SnO2 (P3221), at 4 GPa | DFT-r2SCAN | mean atomic volume: 13.9 A^3/atom; vs experimental value: SnO2 (P42/mnm) at ambient pressure: volume = 11.92 Å³/atom (diffraction)
W5S6Se4 (Cm) | r²SCAN+D3(BJ) | mean atomic volume: 19.0 A^3/atom
wurtzite aluminium antimonide (P63mc), -2.4% (0001) biaxial strain | MACE-MPA-0 (machine-learned potential) | mean atomic volume: 29.0 A^3/atom; vs experimental value: unstrained AlSb (F-43m): volume = 28.86 Å³/atom (diffraction)
Ta5N6 (P63/mcm), +3% (10-10) biaxial strain | MACE-MPA-0 (machine-learned potential) | mean atomic volume: 11.6 A^3/atom; vs experimental value: unstrained Ta5N6 (P63/mcm): volume = 10.92 Å³/atom (diffraction)
niobium monophosphide (Fm-3m) | PET-MAD-S 1.6 (machine-learned potential) | mean atomic volume: 16.3 A^3/atom
CoB (Pnma), at 10 GPa | DFT-PBE | mean atomic volume: 7.6 A^3/atom; vs experimental value: CoB (Pnma) at ambient pressure: volume = 7.86 Å³/atom (diffraction)
La2Pd3IrSn4 (P4mm) | DFT-PBE | mean atomic volume: 23.0 A^3/atom
W2AuAl5 (P4/mmm), at 15 GPa | PET-OMAD-S (machine-learned potential) | mean atomic volume: 14.1 A^3/atom
RuCoNiSi6 (P3m1), -1% strain applied along the [1-100] axis | SevenNet-l3i5 (machine-learned potential) | mean atomic volume: 13.6 A^3/atom
InGaO3 (R32), -1% (11-20) biaxial strain | DFT-PBE | mean atomic volume: 11.5 A^3/atom; vs experimental value: unstrained InGaO3 (P63/mmc): volume = 11.42 Å³/atom (diffraction)
Cd2Sn2AsP3 (P1) | DFT-r2SCAN | mean atomic volume: 26.2 A^3/atom
ordered Hf0.25Ti0.75O2 (P-4m2), -0.5% (100) biaxial strain | SevenNet-0+D3(BJ) (machine-learned potential) | mean atomic volume: 12.1 A^3/atom